formula; symmetry; system; method; remark; result; measured
MgSe; R3m; -; r2SCAN+D4; without LO-TO splitting; highest-frequency Γ mode without LO–TO splitting 335 cm⁻¹; -
Bi3Sb3Se4S2; P3m1; at 1.5 GPa; PBEsol+D3(BJ); -; calculated energy gap 0.00 eV; -
yttrium niobate; #4; under 6 GPa pressure; HSE06; -; calculated energy gap 3.85 eV; YNbO4 (C2/c): optical gap 4.4 eV (at an unstated temperature, from Tauc plots of transmittance, on a single crystal)
Mn2PdZn; #123; +1% biaxial strain parallel to (001), zero out-of-plane strain; PBE; -; magnetic moment 0.00 μB/atom; -
TiRuV4W2O20; #6; +2.4% [001] uniaxial strain; PBE; -; "d_max from O to its first coordination shell 2.041 angstrom; average lateral strain -0.602 %"; -
GeSi7C8; Pm; on the lattice of SnSi7C8; PBEsol; without LO-TO splitting; highest-frequency Γ mode without LO–TO splitting 853 cm⁻¹; -
vacancy-ordered double perovskite cesium hexachlorostannate; -; +2.4% biaxial strain parallel to (001), zero out-of-plane strain; vdW-DF-cx; doubtful; hole eff. mass (directional harmonic avg.) 1.855 m0; -
cesium sodium yttrium chloride; #123; under 8 GPa pressure; r2SCAN; -; calculated lowest direct band-gap energy E_dir 4.320 eV; -
cubic perovskite potassium germanium iodide; -; -; LDA; -; enthalpy of formation -1.14 eV atom⁻¹; -
Nb2VN3; #187; ε_biax = +3.6% in the (0001) plane; CHGNet 0.3.0 (machine-learned potential); -; "total energy per atom referenced to zero strain 27.09 meV/atom; average of the two in-plane principal stresses (tension taken as positive) 12.28 GPa"; -
ordered Hf0.5Ti0.5O2; #7; -; PBEsol; -; average of the 6 shortest interatomic distances from the Ti site 1.981 angstrom; -
CrW2CN2; #38; -; PBE; -; density of states N(E) averaged over approximately E_F ± 0.2 eV 0.474 states/eV per atom; -
copper antimony ditelluride; #115; -; PBE+D3(BJ); -; enthalpy of formation 0.21 eV atom⁻¹; -
ordered Hf0.5Zr0.5O2; #65; -; MACE-MPA-0 (machine-learned potential); -; atomic volume 13.0 Å3/atom; -
CdI2-type hafnium diselenide; -; -; LDA; -; atomic volume 23.1 Å3/atom; -
titanium orthosilicate; #3; -3% [001] uniaxial strain; rigid-ion Morse (force field); -; min. optical phonon freq. at Γ (imag. as negative) 31.52 cm⁻¹; -
TiMoSe2Te2; P-6m2; -; PBE+D3(BJ); -; atomic volume 22.2 Å3/atom; -
AuScAg2; #225; -; PBEsol; -; min. optical phonon freq. at Γ (imag. as negative) 122.2 cm⁻¹; -
TaNbWC3; #156; -0.75% [0001] uniaxial strain; r2SCAN; -; "total energy per atom referenced to zero strain 0.779 meV/atom; uniaxial stress (+ tensile, − compressive) -3.221 GPa"; -
CsCl-type ruthenium monosilicide; #221; ε_biax = -1% in the (001) plane; PBE; -; "total energy per atom referenced to zero strain 4.426 meV/atom; average of the two in-plane principal stresses (tension taken as positive) -5.705 GPa"; -
trigonal magnesium arsenide; -; -; PBEsol; -; "stiffness matrix element C13 29.81 GPa; stiffness matrix element C33 94.31 GPa; stiffness matrix element C44 27.23 GPa; Poisson's ratio (Voigt–Reuss–Hill average) 0.301; polycrystalline longitudinal sound velocity 5.097 km s⁻¹; S-wave velocity of the polycrystalline material 2.718 km s⁻¹"; -
CdHgZnSe3; Imm2; -; PBEsol; doubtful: the gap is so narrow that the bands may be crossed or inverted; calculated lowest direct band-gap energy E_dir 0.044 eV; -
Nb2NO; #166; -; PBE; -; "theoretical density 7.873 g/cc; average nearest-neighbor distance 2.202 angstrom; a-axis lattice constant 3.262 angstrom; c-axis lattice parameter 14.82 angstrom; average of the 6 shortest interatomic distances from the N site 2.145 angstrom"; -
GeSi2O6; #21; -; r2SCAN; -; enthalpy of formation -2.57 eV atom⁻¹; -
BeLa3PS4; #215; -; GW (G0W0@PBE); -; calculated lowest direct band-gap energy E_dir 2.296 eV; -
ordered ZnS0.875Se0.125; #156; +3% axial strain along [0001] at fixed cross-section; Stillinger-Weber (force field); -; "total energy per atom referenced to zero strain 6.083 meV/atom; uniaxial stress (+ tensile, − compressive) 3.156 GPa"; -
NbW4; Fmmm; -3% uniaxial strain along [010]; LDA; -; density of states N(E) averaged over approximately E_F ± 0.2 eV 0.419 states/eV per atom; -
Ti2HfMoC4; #10; -; PET-OMat-S (machine-learned potential); -; enthalpy of formation -0.69 eV atom⁻¹; -
Ca2Cr2O5; #55; -; HSE06; not the ground state; calculated energy gap 1.77 eV; -
PtCu5; #123; -; PBEsol; doubtful; c-axis lattice parameter 9.739 angstrom; -
AlB5N6; #8; ε_biax = +1.6% in the (001) plane; LDA; -; "a-axis lattice constant 14.03 angstrom; lattice parameter b 2.657 angstrom; c-axis lattice parameter 4.280 angstrom; theoretical density 3.437 g/cc; average nearest-neighbor distance 1.574 angstrom; shortest B nearest-neighbour distance 1.501 angstrom"; -
In2AuBi; F-43m; -; PBE; -; atomic volume 26.0 Å3/atom; -